DFT results

At the PBEsol+U level, Li2SnMoO6 (space group R-3) shows a min. optical phonon freq. at Γ (imag. as negative) of 157.1 cm⁻¹. At the GGA-PBEsol level, monoclinic NiFe2 (space group C2/m, No. 12) shows a cell volume per atom of 10.3 Å3/atom. At the PBE+D3(BJ) level, tetragonal ZnCu2P2 (space group I4/mmm, No. 139) shows a cell volume per atom of 14.3 Å3/atom. According to r²SCAN, trigonal ordered Ga0.5Al0.5As (space group P3m1, No. 156) (remark: doubtful: it includes the strain energy of another functional's geometry) has an E_f of -0.53 eV atom⁻¹. According to RPBE, rhombohedral InGa2AlSe6 (space group R3, No. 146) (remark: doubtful: it includes the strain energy of another functional's geometry) has an E_f of -0.44 eV atom⁻¹. At the PBE+U level, orthorhombic Fe2Sb3O7 (space group Cmc21, No. 36) shows an E_f of -1.53 eV atom⁻¹. At the GGA-PBEsol level, tetragonal SiS2 (uniaxially strained by -4.5% along [100], zero transverse strain) shows a min. optical phonon freq. at Γ (imag. as negative) of 113.5 cm⁻¹. At the PET-MAD-S 1.6 (machine-learned potential) level, rhombohedral MgZnSSe (space group R3m, No. 160) shows a min. optical phonon freq. at Γ (imag. as negative) of 74.65 cm⁻¹. At the GGA-PBEsol level, tetragonal ordered Hf0.25Zr0.75O2 (space group P-4m2, No. 115) (sheared by +4.5% between the [001] and [110] axes) shows a strain-induced change in total energy of 2.220 meV per atom and a τ of 1.463 GPa. At the PET-OMat-S (machine-learned potential) level, Ti4NbN5 (space group I4/m) (+3% biaxial strain in the (001) plane) shows a strain-induced change in total energy of 29.71 meV per atom and a ⟨σ_∥⟩ (tension positive) of 14.79 GPa. At the r²SCAN+D4 level, MgZnO2 (space group R-3m) (remark: doubtful: it includes the strain energy of another functional's geometry) shows an E_f of -2.35 eV atom⁻¹. According to PET-MAD-S 1.6 (machine-learned potential), tetragonal ZrTi2N3 (space group I4/mmm, No. 139) ((001) plane strained biaxially by -2%) has a strain-induced change in total energy of 16.63 meV per atom and a ⟨σ_∥⟩ (tension positive) of -13.32 GPa. At the GGA-PBEsol level, orthorhombic Mg2Co3Ni3C2 (space group Pmmm, No. 47) shows an E_f of -0.16 eV atom⁻¹. At the GGA-PBEsol level, monoclinic YScAlN3 (space group Cm, No. 8) (uniaxially strained by +3% along [010], zero transverse strain) shows a calculated electronic band gap of 0.34 eV. At the GGA-PBE level, monoclinic SrCaAl4Si4 (space group P2/m, No. 10) shows a minimum distance from Al to its nearest neighbors of 2.508 Å and a maximum first-shell Al–neighbour separation r_max of 2.603 Å. According to rVV10, orthorhombic Pb2SbNbO6 (space group Pmm2, No. 25) has an electron band mass of 0.49 m_e. According to r²SCAN, tetragonal Pb2CO3Br2 (space group P4/mbm, No. 127) (at a pressure of 7.5 GPa) has a harmonic average of the effective mass of holes over crystal directions of 0.672 m_e. At the SevenNet-0 (machine-learned potential) level, ScCuFe2S4 (space group P4/mmm) shows a min. optical phonon freq. at Γ (imag. as negative) of -125.5 cm⁻¹. According to r²SCAN+rVV10, monoclinic PtAuSn6Bi2 (space group C2, No. 5) has a cell volume per atom of 25.5 Å3/atom. According to GGA-PBE, tetragonal RbYMo2O6 (space group P4/mmm, No. 123) (in the RbYV2O6 lattice) has a mean NN distance of 2.070 Å and an average nearest-neighbor distance at the 6-coordinate Mo site of 1.935 Å. At the LDA level, a 2D form of InB2N3 (in-plane uniaxial ε = +0.75%, ⊥ shortest lattice translation) shows a strain-induced change in total energy of 1.026 meV per atom and a uniaxial stress (tension positive) of 1.289 N/m. According to GGA-PBEsol, rhombohedral ordered SnSe0.5Te0.5 (space group R-3m, No. 166) (at a pressure of 3 GPa) has a min. optical phonon freq. at Γ (imag. as negative) of 64.82 cm⁻¹. According to PET-OMat-S (machine-learned potential), tetragonal FeCoB2 (space group I-4m2, No. 119) (-1% uniaxial deformation along [100]) has a strain-induced change in total energy of 0.669 meV per atom and a tension-positive uniaxial stress of -2.680 GPa. At the SevenNet-l3i5 (machine-learned potential) level, In2Ga2Al3P7 (space group I-4m2) shows a G_VRH of 38.02 GPa, a Hill Young's modulus E_H of 96.59 GPa, an elastic tensor component C11 of 130.0 GPa, an elastic tensor component C12 of 27.50 GPa, an elastic tensor component C13 of 52.55 GPa and an elastic tensor component C33 of 105.7 GPa. According to GGA-PBE, a 2D form of ordered W0.5Mo0.5O3 (under an in-plane biaxial strain of +1.5%) has a mean NN distance of 1.813 Å, a thickness d from the bottommost to the topmost atom of 6.364 Å, a minimum distance from W to its nearest neighbors of 1.689 Å and a maximum first-shell W–neighbour separation r_max of 1.962 Å. According to WC, 2H-AlP has a cell volume per atom of 20.5 Å3/atom. According to GGA-PBE, Co2PdNiP2 (space group P-62m) has an electronic DOS in a window of about ±0.4 eV centered on the Fermi energy of 0.568 states/eV per atom. At the GGA-PBEsol level, rhombohedral Ga3Al2P3As2 (space group R3m, No. 160) (sheared by +3% between the [0001] and [1-100] axes) shows an electron band mass of 0.36 m_e. According to LDA, rhombohedral ordered In0.6Ga0.4Sb (space group R3m, No. 160) ((0001) plane strained biaxially by -0.75%) has a cell volume per atom of 31.2 Å3/atom. At the CHGNet 0.3.0 (machine-learned potential) level, rock-salt NaH (remark: without LO-TO splitting) shows a highest-frequency Γ mode without LO–TO splitting of 335 cm⁻¹. As measured, NaH (Fm-3m) has a highest zone-centre phonon of 500.3 cm⁻¹ (powder, zone-centre TO phonon). At the r²SCAN level, BaIrAgIn2 (space group I4mm) (+1% uniaxial strain along [110], other dimensions held) shows a mean NN distance of 2.869 Å, a minimum distance from Ba to its nearest neighbors of 3.501 Å and a maximum first-shell Ba–neighbour separation r_max of 3.869 Å. According to r²SCAN, rhombohedral NaTi2Mn6O13 (space group R-3, No. 148) has a magnetic moment per atom of 1.14 μB/atom.